Computed values

8H-SiC (P63mc), -1.5% uniaxial strain along [1-100]; HSE06+BSE; n(589 nm) with excitonic effects: 2.718 [lab value: unstrained SiC (4H, P63mc): refractive index = 2.698 (at 498 nm)]
orthorhombic scandium gallium aluminum nitride (ScGaAlN3) (Imm2); HSE06+BSE; n(589 nm) with excitonic effects: 2.729
rhombohedral magnesium cadmium zinc oxide (Mg2CdZnO4) (R-3m); HSE06+BSE; n(589 nm) with excitonic effects: 2.041
orthorhombic calcium tin oxide (Ca2SnO4) (Pbam), (001) biaxial strain, ε∥ = +3%, ε⊥ = 0; HSE06+BSE; n(589 nm) with excitonic effects: 2.037
spinel Mg2SiO4, +2% (110) biaxial strain; HSE06+BSE; n(589 nm) with excitonic effects: 1.752 [lab value: unstrained Mg2SiO4 (forsterite): refractive index = 1.67 (at 589 nm, single value for birefringent crystal)]
B3 BeS, +2% [110] uniaxial strain; HSE06+BSE; n(589 nm) with excitonic effects: 2.497
tetragonal Al2CO (I-42d); HSE06+BSE; n(589 nm) with excitonic effects: 2.435 [lab value: Al2CO (hexagonal, P63mc): refractive index = 2.16 (at 589 nm, along c)]
wurtsalt ZnZrN2 (P3m1); HSE06+BSE; n(589 nm) with excitonic effects: 3.030
Ba2TlNbO6 (Fm-3m); HSE06+BSE; n(589 nm) with excitonic effects: 2.338
tetragonal LiBSiS4 (I-4); HSE06+BSE; n(589 nm) with excitonic effects: 2.531
trigonal gallium aluminum nitride (GaAl2N3) (P-3m1), applied [0001]–[1-100] shear of +3.6%; HSE06+BSE; n(589 nm) with excitonic effects: 2.500 [lab value: GaAl2N3 (alloy, P63mc): refractive index = 2.211 (film, along c, prism coupling at 632.8 nm)]
orthorhombic LaGaO3 (Pnma); HSE06+BSE; n(589 nm) with excitonic effects: 2.165
Ba2LuPO6 (Fm-3m), on the lattice of Ba2LuSbO6; HSE06+BSE; n(589 nm) with excitonic effects: 2.147
SiN2 (Pa-3), +0.5% uniaxial strain along [110]; HSE06+BSE; n(589 nm) with excitonic effects: 2.349
zinc-blende BeSe (F-43m), +0.8% (110) biaxial strain; HSE06+BSE; n(589 nm) with excitonic effects: 2.636
orthorhombic ZrGeO4 (Cmmm); HSE06+BSE; n(589 nm) with excitonic effects: 2.138
tetragonal Ba2SiO4 (I4/mmm); HSE06+BSE; n(589 nm) with excitonic effects: 2.047 [lab value: Ba2SiO4 (Pnma): refractive index = 1.83 (at 589 nm, greatest principal value, immersion)]
wolframite-type GaTaO4, +2.4% (001) biaxial strain; G0W0+BSE; n(589 nm) with excitonic effects: 2.192
monoclinic NaHSe (P2_1/m); HSE06+BSE; n(589 nm) with excitonic effects: 2.268
GeSiO4 (Cmmm), at 6 GPa; HSE06+BSE; n(589 nm) with excitonic effects: 1.915
rhombohedral Ba2SrH3O3Br3 (R3), -1% [11-20] uniaxial strain; HSE06+BSE; n(589 nm) with excitonic effects: 1.918
ilmenite-type ZnSiO3, -2.25% uniaxial deformation along [1-100], cell otherwise fixed; HSE06+BSE; n(589 nm) with excitonic effects: 1.916 [lab value: unstrained ZnSiO3 (amorphous): refractive index = 1.65 (at 589 nm)]
cubic perovskite SrSiO3; HSE06+BSE; n(589 nm) with excitonic effects: 1.951 [lab value: SrSiO3 (monoclinic): refractive index = 1.599 (at 589 nm, smaller of two listed indices)]
alpha-Ga2O3 (R-3c), (10-10) biaxial strain, ε∥ = +3%, ε⊥ = 0; HSE06+BSE; n(589 nm) with excitonic effects: 2.110 [lab value: Ga2O3 (R-3c): refractive index = 2.01 (film, 269 nm, at 633 nm, spectroscopic ellipsometry)]
SrMg2O3 (Immm), on the lattice of BaMg2O3; HSE06+BSE; n(589 nm) with excitonic effects: 1.970
Ra3Sr3S2O4 (P-1); HSE06+BSE; n(589 nm) with excitonic effects: 2.193
orthorhombic magnesium zinc oxide (Mg3ZnO4) (Pmmm), at a pressure of 4 GPa; HSE06+BSE; n(589 nm) with excitonic effects: 1.901
hexagonal cesium yttrium thallium selenide (CsY2TlSe4) (P-6m2), +1% uniaxial deformation along [0001], cell otherwise fixed; HSE06+BSE; n(589 nm) with excitonic effects: 2.811
Ca2CdO3 (P-3m1); HSE06+BSE; n(589 nm) with excitonic effects: 2.161
rhombohedral MgGeN2 (R-3m), -3% (10-10) biaxial strain; HSE06+BSE; n(589 nm) with excitonic effects: 2.441
trigonal Ba3Ga3Ge2SbO14 (P321); HSE06+BSE; n(589 nm) with excitonic effects: 1.909
tetragonal H8N2IBr (P4mm); HSE06+BSE; n(589 nm) with excitonic effects: 1.932